First-principles data

| crystal | symmetry | case | experiment | theory | formation energy [eV per atom] |
|---|---|---|---|---|---|
| As4 Cl12 O4 | I-4 | - | - | r²SCAN+D4 | -0.8 |
| Lu1 Mo1 N3 | R3c | - | - | r²SCAN+rVV10 | -1.1 |
| S5 Si2 Sr1 | Fd-3m | - | - | r2SCAN | -1.2 |
| Mn1 O3 Y1 | P21/m | - | - | r²SCAN+U+rVV10 | -3.0 |
| Cr3MoS6 | R-3 | - | - | r2SCAN | -1.0 |
| B2 Ba4 Sb2 Se9 | P2/m | - | - | r²SCAN+rVV10 | -1.2 |
| K3 O2 Rb1 | P4/nmm | - | - | r2SCAN | -1.1 |
| Pa2 Ru2 Sn1 | I41/amd | - | - | r2SCAN | -0.6 |
| Cl2 Cs2 I4 Tc1 | I4/mmm | - | - | r²SCAN+rVV10 | -1.2 |
| B2 Os3 Y1 | Imma | - | - | r2SCAN | -0.4 |
| anhydrite-type NaClO4 | - | - | formation enthalpy = -385.7 kJ/mol (orthorhombic, 298 K) | optB86b-vdW | -0.7 |
| Al1 As1 Ti4 | I422 | - | - | r2SCAN | -0.6 |
| Ba2BiNbN2 | C2/m | no spin | - | r²SCAN+rVV10 | -1.0 |
| EuCoGa2 | Cmcm | - | - | r2SCAN | -0.4 |
| C4 Ge1 Ta3 W2 | P-6m2 | spin polarization neglected | - | r2SCAN | -0.3 |
| NaMnO2 | C2/m | - | - | r²SCAN+U+rVV10 | -2.0 |
| Cu1 Zn3 | R-3m | - | Cu1 Zn3 (phase not stated): formation enthalpy = -33.5 kJ/mol (298 K) | r2SCAN | 0.0 |
| Ni3 V2 | Immm | - | - | r2SCAN | -0.2 |
| F6 Hg1 Pd1 Rb2 | P4/mbm | - | - | r2SCAN | -2.2 |
| GdOF | Pnma | - | GdOF (R-3m): formation enthalpy = -1201 kJ/mol (powder, 298 K, oxide melt drop solution calorimetry) | HSE06 | -3.9 |
| Be2 Ca1 N2 | I4/mcm | - | - | PBE | -1.1 |
| In1 O6 Ru1 Sr2 | P21/c | - | - | r2SCAN | -2.2 |
| Cl6 Lu1 Y1 | P-6 | - | - | r²SCAN+rVV10 | -2.6 |
| Au2 O4 Se1 | I41/a | spin polarization neglected | - | PBE | -0.2 |
| Ca2 Ni1 O6 Te1 | P21/c | - | - | r²SCAN+U | -2.2 |
| Ag2 Co1 F5 | C2/c | - | - | r2SCAN | -1.7 |
| Cs6TeI2 | Fm-3m | - | - | PBE | -0.9 |
| K2NiF4-type Rb2NiF4 | - | - | - | r²SCAN+rVV10 | -2.8 |
| Au3 Cs1 K2 Sb2 | R-3m | - | - | r2SCAN | -0.6 |
| GdPaIr4 | F-43m | - | - | r2SCAN | -0.8 |
| rock-salt LaS | Fm-3m | - | formation enthalpy = -464.42 kJ/mol (298 K) | r2SCAN | -2.4 |
| Nd1 Sb1 Te1 | P4/nmm | - | - | r²SCAN+rVV10 | -1.4 |